DFT results

Rb12IClBr10 [C2/m] by CHGNet 0.3.0+D3(BJ) (machine-learned potential) => volume 36 A^3/atom
VSi2 (vanadium disilicide) [I4/mmm] by GGA-PBE => volume 13 A^3/atom; vs observed: VSi2 (P6422): volume = 12.82 Å³/atom (diffraction)
Pd4Au3Ag2Cd3 [P-3m1] by r²SCAN => E_form -0.2 eV atom⁻¹
Mg3CuZn2O6 [Cm] by GGA-PBEsol => avg. NN distance at the Cu site (4 neighbors) 1.978 Å
1T-Li2MnO2, +1.5% uniaxial strain along [0001] by PBE+U => largest single-site spin moment (m_max) 4.539 μ_B
hexagonal Laves phase TiFe2 by GGA-PBE => volume 13 A^3/atom; vs observed: volume = 12.89 Å³/atom (diffraction)
Sb4S3SeTe2, sheet, -1.2% uniaxial strain in its plane, at right angles to a shortest lattice vector by LDA (remark: doubtful) => VBM depth below vacuum 5.4 eV
LuScO2Br2 [P4mm], -3.6% biaxial strain in the (001) plane by SevenNet-l3i5+D3(BJ) (machine-learned potential) => frequency of the lowest Γ-point optical mode (negative values denote imaginary frequencies) 61.41 cm^-1